[DFT-LDA] Bi2Sr2O7 (Imma, #74) (remark: doubtful: the gap is so narrow that the bands may be inverted): electron effective mass m* = 0.23 m0
[LDA (VWN)] CdNaCsS2 (P3m1, #156): theoretical lowest direct band-gap energy E_dir = 0.942 eV
[r²SCAN] Rh3As2 (P-3m1) (remark: doubtful: the cell is unstable against strain in DFT): single-crystal elastic constant C11 = 159.4 GPa, single-crystal elastic constant C12 = 268.3 GPa, single-crystal elastic constant C13 = 139.2 GPa, single-crystal elastic constant C33 = 192.8 GPa, single-crystal elastic constant C44 = -67.45 GPa
[r²SCAN] Al4SiC4 (P63mc), +0.75% uniaxial strain along [11-20]: theoretical VBM–CBM gap = 1.39 eV [measured: unstrained Al4SiC4 (hexagonal, P63mc): band gap 2.4 eV (single crystal, UV-Vis-NIR transmittance)]
[r²SCAN] hexagonal FeInO3 (P6_3/mmc, #194) (remark: not the ground state): maximum spin magnetic moment on a single atom = 4.001 μB
[HSE] AlIn3ScN5 (R3m, #160), +3% [1-100] uniaxial strain, lateral dimensions fixed (remark: without LO-TO splitting): highest Γ-point phonon frequency = 736 cm^-1
[HSE] aluminium diboride (P6/mmm, #191), uniaxial strain ∥ [11-20]: +2.4%: density of electronic states g(E) within roughly 0.2 eV on either side of the Fermi level = 0.107 states/eV per atom, energy difference ΔE with respect to the unstrained lattice = 8.008 meV per atom, σ (uniaxial, tension positive) = 12.53 GPa
[r²SCAN] InCdCrF6 (P312, #149): mean atomic volume = 17.2 Å3/atom
[GGA-PBEsol] ScInAl2N4 (R-3m): theoretical VBM–CBM gap = 1.48 eV
[HSE] In2AlPd9 (Immm, #71), +1.6% isotropic strain within the (001) plane: mean atomic volume = 15.7 Å3/atom
[r²SCAN] Cu6RhPt (P4/mmm, #123): e-ph resistivity at 300 K (I ∥ ab) = 7.557 μΩ-cm, phonon contribution to the c-axis resistivity at 300 K = 7.073 μΩ-cm, λ = 0.227, electronic mean free path at T = 300 K = 13.71 nm
[GGA-PBEsol] Bi3Al3Cd2ZnTe3 (Cm, #8): mean atomic volume = 31.9 Å3/atom
[r²SCAN] Fe2LaGe2 (I4/mmm, #139), uniaxial strain ∥ [100]: -0.8%: density of electronic states g(E) within roughly 0.2 eV on either side of the Fermi level = 0.712 states/eV per atom, energy difference ΔE with respect to the unstrained lattice = 0.602 meV per atom, σ (uniaxial, tension positive) = -1.336 GPa
[r²SCAN] Ti2CSi MAX phase, +0.5% isotropic strain within the (0001) plane (remark: doubtful): density of electronic states g(E) within roughly 0.2 eV on either side of the Fermi level = 0.374 states/eV per atom
[DFT-LDA] wurtzite cadmium(II) telluride, uniaxial strain ∥ [0001]: -1%: energy difference ΔE with respect to the unstrained lattice = 0.861 meV per atom, σ (uniaxial, tension positive) = -0.590 GPa
[r2SCAN+D3(BJ)] AlGa2Y2N5 (R3m, #160): theoretical lowest direct band-gap energy E_dir = 2.091 eV
[MS1] Al4NbSc (F-43m, #216): mean atomic volume = 16.9 Å3/atom
[GGA-PBEsol] BaCaCuIn (R3m): mean atomic volume = 33.5 Å3/atom
[HSE] LiGaSTe (Cc): mass per unit volume = 3.984 g cm⁻³, mean nearest-neighbour distance = 2.417 Å, lattice parameter along the a axis = 8.443 Å, b-axis length = 8.476 Å, c-axis lattice parameter = 6.781 Å, cell angle beta (conventional cell) = 125.7 deg
[HSE] Cu2C (Fm-3m): bulk modulus K = 180 GPa
[HSE] SrI2 (R-3m) (remark: doubtful: it includes the strain energy of another functional's geometry): E_form = -1.97 eV per atom [measured: SrI2 (Pbca): formation enthalpy -135.5 kcal/mol (298 K)]
[SevenNet-l3i5 (machine-learned potential)] Pt3PdBa4Te4 (C2, #5): E_form = -1.18 eV per atom
[GGA-PBEsol] Ti3ZrSb2P2 (P3m1, #156): softest optical mode frequency at q = 0 (negative if unstable) = 97.99 cm^-1
[GGA-PBEsol] GePdNi2Si2 (P4mm, #99), in the unit cell of PtPdNi2Si2: density of electronic states g(E) within roughly 0.2 eV on either side of the Fermi level = 0.426 states/eV per atom, direction-averaged Drude plasma frequency = 5.351 eV, intraband plasma energy for polarisation parallel to the basal plane = 5.185 eV, Drude plasma frequency for light polarized along c = 5.668 eV, product of resistivity and electron mean free path, averaged over directions = 10.31 10⁻¹⁶ Ω m², ab-plane ρ × λ = 10.92 10⁻¹⁶ Ω m²
[PET-OMAD-S+D3(BJ) (machine-learned potential)] Au3Rb2CsSb2 (R-3m, #166): bulk modulus K = 27 GPa
[r²SCAN] Ga2SeS2 (Cm, #8): ω_max(Γ) of the simulation cell = 421.5 cm^-1, formation energy referenced to the Cm phases of Ga2S3 and Ga2Se3 = 4.256 meV per atom
[PET-MAD-S 1.6 (machine-learned potential)] TiAl3 (Fmmm): mean atomic volume = 15.6 Å3/atom
[GGA-PBEsol] Cd5S3Se2 (I-4m2) (remark: without LO-TO splitting): highest Γ-point phonon frequency = 278 cm^-1
[rev-vdW-DF2] Pd5Rh (P4/mmm, #123), -2% isotropic strain within the (100) plane: density of electronic states g(E) within roughly 0.2 eV on either side of the Fermi level = 1.980 states/eV per atom, energy difference ΔE with respect to the unstrained lattice = 10.30 meV per atom, average in-plane stress (tensile positive) = -5.514 GPa
[PET-OMat-S (machine-learned potential)] Ni2PtCoFe2 (P4mm, #99), -0.8% isotropic strain within the (110) plane: softest optical mode frequency at q = 0 (negative if unstable) = 75.93 cm^-1
[r²SCAN] Au5Rh3Ti4 (C2/m, #12): E_form = -0.45 eV per atom
[r²SCAN] CsRbLi2Hg2Se4 (Cmm2): mass per unit volume = 5.263 g cm⁻³, mean nearest-neighbour distance = 2.742 Å, lattice parameter along the a axis = 6.336 Å, b-axis length = 14.78 Å, c-axis lattice parameter = 6.399 Å, mean distance between the selenium site and the 3 closest atoms = 2.586 Å